Computed values

According to r²SCAN, SrNiRuB2 (I-4m2) has a ρλ along the worst axis of 121 ×10⁻¹⁶ Ω m².
According to r²SCAN, CaTaRu2 (P4/mmm) has a ρλ along the worst axis of 14.8 ×10⁻¹⁶ Ω m².
In experiments on RbCaF3 (Pm-3m), the band gap is 10.9 eV. At the r²SCAN level, RbCaF3 (Pm-3m) shows an electronic band gap at the r2SCAN level without SOC of 7.44 eV.
According to r²SCAN+rVV10, Rb2ZnTiS4 (Fddd) has a G-modulus of 10.4 GPa, an E of 26.9 GPa, a Poisson ratio of 0.29, a crystal density of 3.09 g/cm³, a bulk modulus (K) of 19.8 GPa and an A^U of 2.1.
At the r²SCAN+U level, AlNbVO6 (P42nm) shows a rate of change of the band gap with pressure of -0.7 meV/GPa, a theoretical volumetric deformation potential of the energy gap of 0.17 eV, a theoretical derivative of the smallest direct gap with respect to ln V of 0.30 eV, a log-log slope of magnetic moment versus volume of 0.48 and a bulk modulus (K) of 240 GPa.
According to r²SCAN+U, NaTiVCl6 (C2/c) has a net spin moment of 0.4 Bohr magnetons per atom.
At the r²SCAN level, CeCoIn5 (P4/mmm) shows an electric field gradient V_zz at Co of 0.61 ×10²¹ V/m², an EFG asymmetry (Co) of 0.00, an unsigned quadrupole coupling constant (QCC) of Co of 6.14 MHz and a highest ν_NQR(Co) of 1.32 MHz.
At the r²SCAN level, Hf2Ni2AlBi (I-42d) shows a single-crystal elastic constant C11 of 249 GPa, a single-crystal elastic constant C12 of 73.5 GPa, a single-crystal elastic constant C13 of 69.7 GPa, a single-crystal elastic constant C33 of 243 GPa, a single-crystal elastic constant C44 of 74.8 GPa and a single-crystal elastic constant C66 of 74.7 GPa.